Computed values

MACE-MPA-0+D3(BJ) (machine-learned potential) predicts that YInN$_2$ in P-4m2 has a second-order elastic constant C$_{44}$ of 30.87 GPa.
optB86b-vdW predicts that α-plumbous oxide in P4/nmm has a calculated minimum direct band gap of 2.150 eV. Experimentally, it has a smallest direct gap of 2.84 eV (300 K, optical absorption).
AM05 gives ordered In$_{0.25}$Sc$_{0.5}$Al$_{0.25}$N in P-4m2 (+1.5% (001) biaxial strain, out-of-plane dimension fixed) (remark: doubtful) a directional harmonic mean hole mass ⟨1/m$_h$*⟩⁻¹ of 8.226 m₀.
DFT-PBE gives In2Ga3AlN6 in Pm (-1.5% biaxial strain in the (001) plane) a lattice parameter along the a axis of 5.647 Å, a cell length b of 3.261 Å, a lattice parameter c of 8.250 Å, a crystal density of 6.009 g/cm3, a mean NN distance of 1.968 Å and a distance from indium to the closest atom in its first coordination shell of 2.093 Å.
PW91 gives InBAl2N4 in P-42m a volume per atom of 10.4 A^3/atom.
DFT (r2SCAN) gives Ge3SeTe2 in P-3m1 a volume per atom of 25.0 A^3/atom.
DFT (r2SCAN) predicts that ordered Ga$_{0.625}$In$_{0.375}$N in P3m1 has a crystal density of 6.472 g/cm3, a mean NN distance of 1.975 Å, a lattice parameter along the a axis of 3.312 Å, a lattice parameter c of 21.74 Å and a mean distance d$_{avg}$ of the 4 nearest atoms from the In site of 2.113 Å.
DFT-PBEsol predicts that cubic columbium carbide ((001) biaxial strain, ε = +1.6%) (remark: without LO-TO splitting) has a highest optical phonon frequency at Γ of 559 cm-1. In experiments on unstrained NbC (Fm-3m), the zone-centre TO phonon is 17 THz (zone-centre optical mode, TO and LO not distinguished).
HSE06@PBE predicts that SnO2 in P3221 has a calculated E$_{gap}$ of 3.45 eV. Measurements on SnO2 (P42/mnm) find a band gap of 3.5 eV (approximate).
DFT-PBE predicts that Co$_2$ZrSi$_2$ in I4/mmm has an electronic DOS in a window of about ±0.2 eV centered on the Fermi energy of 0.535 states/eV per atom.
r2SCAN+SOC gives Th$_3$Tl$_5$ in Cmcm (remark: doubtful: it includes the strain energy of another functional's geometry) a formation enthalpy of -0.32 eV per atom.
DFT-PBE predicts that SiC in P3m1 has a directional harmonic mean hole mass ⟨1/m$_h$*⟩⁻¹ of 0.560 m₀. In the lab, SiC (4H, P63mc) shows a hole mass of 1 m_e (300 K).
DFT-PBE predicts that a sheet of Bi4SeTe5 (+2% uniaxial strain along a shortest lattice vector, other dimensions held) (remark: doubtful) has a directional harmonic mean hole mass ⟨1/m$_h$*⟩⁻¹ of 0.731 m₀.
AM05 gives B11 TiCu (uniaxial [100] strain of +0.8%) an electronic DOS in a window of about ±0.2 eV centered on the Fermi energy of 0.627 states/eV per atom and a mean Fermi velocity ⟨v$_F$⟩ of 3.757 10⁵ m/s.
PW91 predicts that ordered Sn$_{0.25}$Ge$_{0.75}$ in P-4m2 ((100) biaxial strain, ε = +2%) has an electronic DOS in a window of about ±0.2 eV centered on the Fermi energy of 0.087 states/eV per atom.
PET-MAD-S 1.6 (machine-learned potential) predicts that CsCl-type RuNb has a volume per atom of 15.9 A^3/atom. As measured, RuNb (Pm-3m) has a volume of 16.14 Å³/atom (diffraction).
DFT-PBEsol predicts that HfVO$_4$ in P2$_1$/c has an electronic DOS in a window of about ±0.4 eV centered on the Fermi energy of 0.419 states/eV per atom, a spin polarization around the Fermi energy of 95.53 % and a largest atomic spin magnetic moment of 0.784 Bohr magnetons.
hybrid DFT (HSE06) gives TiSn$_2$S$_6$ in P-3m1 (lattice parameters set to TiSn$_2$Se$_6$ values) a calculated E$_{gap}$ of 1.29 eV.
Tersoff (force field) gives ordered Si$_{0.25}$Ge$_{0.75}$ in P-4m2 ((001) biaxial strain, ε = +2.4%) a min. optical phonon freq. at Γ (imag. as negative) of 162.6 cm-1.
rVV10 gives ScBN$_2$ in Amm2 a volume per atom of 11.6 A^3/atom.
PET-OMat-S (machine-learned potential) gives cubic strontium titanium trioxide a min. optical phonon freq. at Γ (imag. as negative) of -130.9 cm-1.
MACE-MPA-0 (machine-learned potential) gives Co$_2$ZrSn$_2$ in I4/mmm a min. optical phonon freq. at Γ (imag. as negative) of -33.75 cm-1.
PBE+D3(BJ) predicts that ordered W$_{0.75}$Mo$_{0.25}$SeTe in Pmm2 ((010) biaxial strain, ε = +3%) has a volume per atom of 23.2 A^3/atom.
DFT (LDA) gives half-Heusler TiCoAs a conduction-band effective mass of 1.02 m₀.
PET-OMat-S (machine-learned potential) predicts that Zn$_3$STe$_2$ in Cm ((010) biaxial strain, ε = +3%) has a volume per atom of 27.3 A^3/atom.
DFT-PBE gives TaMo$_2$Co$_8$Ni in Pmm2 an electronic DOS in a window of about ±0.4 eV centered on the Fermi energy of 0.858 states/eV per atom, a spin polarization around the Fermi energy of -12.22 % and a largest atomic spin magnetic moment of 0.415 Bohr magnetons.
DFT-PBE gives TaMo$_7$ in C2/m (at a pressure of 4 GPa) a volume per atom of 15.9 A^3/atom.
DFT-PBEsol predicts that Pb2SnCd2Se5 in R3m (on the lattice of Pb2SnCd2S5) has a mean NN distance of 2.794 Å and a mean distance d$_{avg}$ of the 6 nearest atoms from the Se site of 2.834 Å.
DFT (r2SCAN) gives VTi$_3$Si$_2$Ge$_2$ in Pm ((010) biaxial strain, ε = +2.4%) a volume per atom of 15.4 A^3/atom.
DFT-PBEsol gives a 2D sheet of tungsten(IV) telluride (WTe$_2$) (uniaxial strain of -0.8% in the sheet plane, transverse to the shortest primitive vector) a valence band maximum below the vacuum level of 4.75 eV.
PET-MAD-S 1.6 (machine-learned potential) gives ordered Hf$_{0.5}$Zr$_{0.5}$N in P4mm a formation enthalpy of -1.95 eV per atom.
MACE-MPA-0 (machine-learned potential) predicts that Ag$_2$ZnSiSe$_4$ in I-4 (uniaxial [100] strain of -1%) has a volume per atom of 24.9 A^3/atom.